Compound	Symmetry	Case	Method	Remark	Result	observed
C₅H₆IN₃O₂	P2₁2₁2₁	under an applied pressure of 1 GPa	r²SCAN+D3(BJ)	-	maximum distance from O to its first-shell neighbors 1.230 angstrom; volume strain ε_V -6.396 %	-
Co₂WSi₂	I4/mmm	-	PET-OMat-S (machine-learned potential)	-	heat of formation -0.19 eV per atom	-
Mg₃YTe₄	Cmmm	-	r²SCAN	-	reflectivity R(λ = 589 nm) 18.54 %; refractive index n (λ = 589 nm) 2.491; k at 589 nm 0.213; refractive index n (λ = 193 nm) 1.413; k at 193 nm 2.389	-
hexagonal LiO	P63/mmc	-	PBEsol	without LO-TO splitting	highest-frequency Γ mode without LO–TO splitting 830 1/cm	highest zone-centre phonon 790 cm⁻¹ (powder, Raman)
Au₃Cu	P2₁/m	-	HSE06	doubtful: it includes the strain energy of another functional's geometry	heat of formation -0.04 eV per atom	Au3Cu (phase not stated): formation enthalpy -16.1 kJ/mol, or -0.0417 eV/atom (298 K)
SbTeO	I4/mmm	-	MACE-MPA-0 (machine-learned potential)	doubtful: it relaxed to a cell whose proportions differ from the given one's by over 8%	lowest optical phonon frequency at Γ (imaginary shown as negative) 34.34 1/cm	-
Pb3SnS4	C2/m	C2/m order with 46% unlike pairs	SOGGA	-	heat of formation -0.51 eV per atom	-
GaAl2PAs2	Imm2	-2% biaxial strain in the (100) plane	PBEsol	-	energy relative to the unstrained structure 9.031 meV/atom; average in-plane stress (tensile positive) -3.273 GPa	-
TiPtNi₂Al₄	R3m	-	rMS-RPBEl	-	theoretical band gap 0.00 eV	-
CoNiAl₁₂	P-1	[001] axis strained uniaxially by -1.2%	GAM	-	theoretical band gap 0.00 eV	-
Co3B	I-42m	-	MACE-MPA-0 (machine-learned potential)	-	shear modulus (VRH average) 100.2 GPa; VRH Young's modulus 264.6 GPa; C11 343.7 GPa; C12 230.8 GPa; C13 161.6 GPa; C33 408.6 GPa	Co3B (amorphous): Young's modulus 176.5 GPa (293 K)
TiNbCo₂Cu	P4₂/mnm	-	optPBE-vdW	-	density of states within about 0.4 eV of the Fermi energy 0.860 states/eV per atom	-